Ti3SiN in Cmcm was studied in r²SCAN+rVV10, where its atomic volume equals 12.9 Å³/atom.

Within r²SCAN+rVV10, Rb2UO4 in I4/mmm is found to have an atomic volume of 18.6 Å³/atom.

Within r²SCAN, Sr8Cr7WO32 in P1 is found to have an atomic volume of 14.5 Å³/atom.

Tm2N in R-3m was studied in r²SCAN, where its atomic volume equals 19.3 Å³/atom.

Within r²SCAN+rVV10, AgSbBr4 in P2/c is found to have an atomic volume of 30.6 Å³/atom.

Experiment gives La2Zn6Ge3 (P-62m) a volume of 19.41 Å³/atom (diffraction). La2Zn6Ge3 in P-62m was studied in r²SCAN, where its atomic volume equals 19.1 Å³/atom.

Within r²SCAN, Ti2NbSn in Cmcm is found to have an atomic volume of 18.0 Å³/atom.

Within r²SCAN+rVV10, BaCu in P63/mmc is found to have an atomic volume of 34.8 Å³/atom.

Within r²SCAN+rVV10, Cs2Pb2Te3 in I213 is found to have an atomic volume of 53.8 Å³/atom.

Within r²SCAN, Rb2Zn3O4 in C2/c is found to have an atomic volume of 15.5 Å³/atom.

Bi8Mg16ZnO36 in P1 (no spin) was studied in r²SCAN, where its atomic volume equals 11.6 Å³/atom.

Within optB86b-vdW, ScSCl in Pmmn is found to have an atomic volume of 22.9 Å³/atom.

Experimentally, Rb2GeS3 (C2/m) has a volume of 30.40 Å³/atom (296 K, diffraction). Rb2GeS3 in C2/m was studied in r²SCAN, where its atomic volume equals 31.1 Å³/atom.

FeCrTeO6 in P42nm was studied in r²SCAN+U, where its atomic volume equals 10.6 Å³/atom.

Within r²SCAN, MgCu2-type lanthanum dialuminide is found to have an atomic volume of 22.3 Å³/atom.

Within r²SCAN+rVV10, BiGaO3 in R3c is found to have an atomic volume of 12.0 Å³/atom.

TmRuP in Pnma was studied in r²SCAN, where its atomic volume equals 16.4 Å³/atom.

Within r²SCAN, Ti4ZnAl11 in P4/mmm is found to have an atomic volume of 15.4 Å³/atom.

LiAg7Cd4Si4Te8Se8 in P1 was studied in r²SCAN+rVV10, where its atomic volume equals 27.7 Å³/atom.

Within r²SCAN, ScMg2Zn in I4/mmm is found to have an atomic volume of 20.2 Å³/atom.

Within r²SCAN, Ba8NiNb7O28 in Cm is found to have an atomic volume of 20.2 Å³/atom.

Within GGA-PBEsol, WPd72Si23 in P1 is found to have an atomic volume of 14.2 Å³/atom.

Within HSEsol, Cs16Ag7Nd8CuBr48 in Fm-3m is found to have an atomic volume of 35.8 Å³/atom.

Sn4Te3S in Pmn21 was studied in HSE, where its atomic volume equals 31.6 Å³/atom.

Within r²SCAN+U, CrP2O7 in P21 is found to have an atomic volume of 12.4 Å³/atom.

Within r²SCAN, Sc3TaN4 in P63/mmc is found to have an atomic volume of 11.0 Å³/atom.

MnGa3(NO2)4(NO3)16 in P1 was studied in r²SCAN+rVV10, where its atomic volume equals 12.2 Å³/atom.

Within r²SCAN, PrPt4In in F-43m is found to have an atomic volume of 18.8 Å³/atom.

NOClF4 in I4cm was studied in r²SCAN+rVV10, where its atomic volume equals 13.7 Å³/atom.

When Cu (Fm-3m) is measured, the volume is 11.81 Å³/atom (diffraction). Cu (copper) was studied in r²SCAN, where its atomic volume equals 11.4 Å³/atom.

HfTi3 in P6/mmm was studied in r²SCAN+rVV10, where its atomic volume equals 18.5 Å³/atom.

Fe8Al in R-3 was studied in r²SCAN, where its atomic volume equals 11.8 Å³/atom.